Computed values

Compound, Symmetry, Case, Method, Remark, Result, experiment
Y4Ti3O12, "R-3, No. 148", -, r2SCAN meta-GGA, -, mean electron effective mass 1.77 electron masses, -
Mo2SnSi, "R3m, No. 160", -, PET-OMat-S (machine-learned potential), -, elastic constant C44 87.94 GPa; Poisson's ratio (Hill average) 0.341; longitudinal speed of sound in a polycrystal 5.356 km/s; transverse speed of sound in a polycrystal 2.629 km/s; elastic Debye temperature 342.4 K, -
TeSe2, "P-3m1, No. 164", -, r²SCAN+D3(BJ), -, formation energy 0.0 eV per atom, -
SnSe, Pm-3m, -, GGA-PBEsol, -, volume 23 Å³ per atom, SnSe (Fm-3m): volume = 27.27 Å³/atom (diffraction)
In2AlBAs4, "Amm2, No. 38", in the unit cell of In2AlBP4, GGA-PBEsol, -, computed band gap 0.0 eV, -
Sr3ZnSb2O9, "P-3m1, No. 164", -, r2SCAN meta-GGA, -, volume 13 Å³ per atom, -
Zn2SiTe4, I-42m, -, HSE06 hybrid DFT, -, formation energy -0.4 eV per atom, -
FeCo2InN, P4/mmm, -, HSE06 hybrid DFT, doubtful, formation energy 0.1 eV per atom, -
In3Al2N3P2, Cm, -, optB88-vdW, doubtful: it includes the strain energy of another functional's geometry, formation energy -0.5 eV per atom, -
2H-GaAs, -, applied [0001]–[1-100] shear of +5.4%, HSE06+BSE, -, median energy of the optical transitions 3.740 eV, -
NaLiLuSbS4, P2/m, -, PET-OMAD-S (machine-learned potential), -, bulk modulus 58 GPa, -
WZrS4, "Cmm2, No. 35", -, r²SCAN+D3(BJ), -, density 5.511 g/cm³; mean distance to the nearest neighbour 2.442 Å; lattice constant a 3.329 Å; lattice constant b 12.42 Å; lattice constant c 5.878 Å; mean distance from the Zr site to its 6 nearest neighbours 2.549 Å, -
RuIr, "P-3m1, No. 164", "(0001) biaxial strain, ε_∥ = -3%, ε_⊥ = 0", r2SCAN meta-GGA, -, "mean Fermi velocity 5.735 10⁵ m/s; energy relative to the unstrained cell 74.12 meV/atom; mean in-plane stress, positive in tension -30.83 GPa", -
TaNb5C3Te6, "Cm, No. 8", -, rev-vdW-DF2, doubtful: it includes the strain energy of another functional's geometry, formation energy -0.5 eV per atom, -
GdF3, "P63/m, No. 176", -, PBEsol+SOC, -, "largest spin moment on one atom 6.762 μB; largest orbital moment on one atom, in size 0.011 μB", -
Rb2LaSbTe3S, "Pm, No. 6", -, PET-OMat-S+D3(BJ) (machine-learned potential), -, shear modulus (Hill average) 14.93 GPa; Young's modulus (Hill average) 37.64 GPa; Poisson's ratio (Hill average) 0.261; longitudinal speed of sound in a polycrystal 3.075 km/s; transverse speed of sound in a polycrystal 1.749 km/s; elastic Debye temperature 175.3 K, -
Sr2RhCdN, "P4/mmm, No. 123", in the unit cell of Sr2RhZnN, r2SCAN meta-GGA, -, bulk modulus 77 GPa, -
MnFe, "P6mm, No. 183", -, PBEsol+DMFT, -, largest lasting moment of a d shell in the paramagnet 3.431 μB; largest instantaneous moment of a d shell 3.623 μB, -
Cs3Na6SbAs2O12, I222, -, GGA-PBEsol, -, volume 17 Å³ per atom, -
Y3GeC, "Pm-3m, No. 221", in the unit cell of Y3SnC, WC, -, density of states within about 0.2 eV of the Fermi level 0.469 states/eV per atom, -
SrI2, "P63/mmc, No. 194", -, SevenNet-l3i5 (machine-learned potential), -, formation energy -1.6 eV per atom, SrI2 (Pbca): formation enthalpy = -135.5 kcal/mol (298 K)
Cu2ZnSnS4, "I-42m, No. 121", +2.25% axial strain in the [110] direction, HSE03, -, computed smallest direct gap 1.022 eV, -
MgCdCo2Ni2In2, "P-4m2, No. 115", P = 2 GPa, HSE06 hybrid DFT, -, density of states within about 0.2 eV of the Fermi level 0.294 states/eV per atom; spin polarisation near the Fermi level -11.94 %; largest spin moment on one atom 1.819 μB, -
CaTi2In4, I4/mmm, -, PBEsol+DMFT, -, largest lasting moment of a d shell in the paramagnet 0.494 μB; largest instantaneous moment of a d shell 1.740 μB; mass enhancement of the quasiparticles 1.347, -
PdSBr, "C2/m, No. 12", -, r²SCAN+rVV10, -, computed band gap 0.7 eV, -
LiY2RuO6, "P21/c, No. 14", -, MACE-MPA-0 (machine-learned potential), -, shear modulus (Hill average) 56.44 GPa; Young's modulus (Hill average) 146.3 GPa; Poisson's ratio (Hill average) 0.296; longitudinal speed of sound in a polycrystal 5.962 km/s; transverse speed of sound in a polycrystal 3.207 km/s; elastic Debye temperature 471.5 K, -
CoPd5, P-62m, spins up-up-down, GGA-PBEsol, -, net magnetic moment 0.2 μB per atom, -
HfCuGa2, Cmcm, at 4 GPa, r²SCAN+D3(BJ), -, volume 15 Å³ per atom, -
CsCl-type LaSb, "Pm-3m, No. 221", -, r2SCAN meta-GGA, -, computed band gap 0.0 eV, "LaSb (NaCl type, Fm-3m): band gap = 0 eV (a metal, no gap)"
C8H9NOS, P-1, at 3 GPa, rVV10, doubtful, mean electron effective mass 2.66 electron masses, -
RhSbS, "Pmn21, No. 31", -0.75% axial strain in the [100] direction, r2SCAN meta-GGA, -, lattice constant a 3.788 Å; lattice constant b 5.000 Å; lattice constant c 6.081 Å; density 7.404 g/cm³; mean distance to the nearest neighbour 2.458 Å; shortest distance from Sb to its first shell of neighbours 2.519 Å, "unstrained RhSbS (pyrite type, P213): density = 7.79 g/cm³ (298 K, ordered, X-ray density)"
Cu2CdSnSeTe3, "Cm, No. 8", "ε = -3% along [100], all other strain components zero", r2SCAN meta-GGA, -, mean distance to the nearest neighbour 2.519 Å; shortest distance from Te to its first shell of neighbours 2.547 Å; longest distance from Te to its first shell of neighbours 2.806 Å, -